r2SCAN+rVV10 run on Cd3SiAs6 (Pnn2) finished: mean atomic volume = 26 Å³ per atom
r²SCAN run on K3Na2AlGe2S8 (P-1) finished: mean atomic volume = 26 Å³ per atom
r²SCAN run on Cu₄Re₆Te₃S₈ (R3̄c) finished: mean atomic volume = 22 Å³ per atom
r2SCAN+rVV10 run on TaNb₂Te (P4/nmm) finished: mean atomic volume = 21 Å³ per atom
r2SCAN+U run on KAgV2Te2O12 (P-3) finished: mean atomic volume = 14 Å³ per atom
r2SCAN+rVV10 run on Sr7LaBi6Br2 (P4/mmm) finished: mean atomic volume = 37 Å³ per atom
r2SCAN+U run on Bi₃Co₂NbO₉ (P2₁/c) finished: mean atomic volume = 13 Å³ per atom
r²SCAN run on Zr₃C₂Cl₂ (P6₃/mmc) finished: mean atomic volume = 17 Å³ per atom
r²SCAN run on VTc6Ge (P-6m2) finished: mean atomic volume = 14 Å³ per atom
r2SCAN+rVV10 run on Li3Ag3PbBr8 (R3m) finished: mean atomic volume = 24 Å³ per atom
r²SCAN run on Li₅B₄ (P3̄m1) finished: mean atomic volume = 13 Å³ per atom
r²SCAN run on NaLiInBi (P4/nmm) finished: mean atomic volume = 25 Å³ per atom
r²SCAN run on Ag₂MgF₈ (P2₁/c) finished: mean atomic volume = 13 Å³ per atom
r²SCAN run on FeNi₉ (P4/m) finished: mean atomic volume = 11 Å³ per atom
r2SCAN+U run on NiCr2O7 (P-1) finished: mean atomic volume = 16 Å³ per atom
r2SCAN+rVV10 run on merenskyite (palladium ditelluride) finished: mean atomic volume = 24 Å³ per atom; vs experiment: volume = 23.90 Å³/atom (113 K, diffraction)
r²SCAN run on beryllia (BeO) (F4̄3m) finished: mean atomic volume = 7 Å³ per atom; vs experiment: BeO (P63mc): volume = 6.90 Å³/atom (diffraction)
r²SCAN run on Y₂WN₄ (Pnma) finished: mean atomic volume = 15 Å³ per atom
r²SCAN run on Ti₆Sb₂O (P3̄m1) finished: mean atomic volume = 16 Å³ per atom
r²SCAN run on Ti₂FeNiAs₂ (I4̄2d) finished: mean atomic volume = 15 Å³ per atom
r²SCAN run on ZrMo₆O₂₀ (P1̄) finished: mean atomic volume = 14 Å³ per atom
r2SCAN+rVV10 run on h-ditungsten trinitride finished: mean atomic volume = 11 Å³ per atom
r²SCAN run on scandia (Sc₂O₃) (R3̄c) finished: mean atomic volume = 12 Å³ per atom; vs experiment: Sc2O3 (Ia-3): volume = 11.96 Å³/atom (diffraction)
HSEsol run on MgZn2As2 (P42/nmc), no spin finished: mean atomic volume = 21 Å³ per atom
HSE06 run on YBiTe3 (Fddd) finished: mean atomic volume = 37 Å³ per atom
r²SCAN run on RaAg₂GeS₄ (I222) finished: mean atomic volume = 25 Å³ per atom
r²SCAN run on calcium fluoride (CaF₂) (Fm3̄m) finished: mean atomic volume = 13 Å³ per atom; vs experiment: volume = 13.50 Å³/atom (100 K, diffraction)
r2SCAN+rVV10 run on Ba3GaBi3PF2 (Pma2) finished: mean atomic volume = 29 Å³ per atom
r²SCAN run on La2FeN2 (I4/mmm) finished: mean atomic volume = 18 Å³ per atom
r2SCAN+rVV10 run on Tl₇Bi₅ (Cm) finished: mean atomic volume = 31 Å³ per atom
r²SCAN run on RuOsP8 (P-31c) finished: mean atomic volume = 15 Å³ per atom
r²SCAN run on FeTi₆SbO₁₆ (C2/m) finished: mean atomic volume = 11 Å³ per atom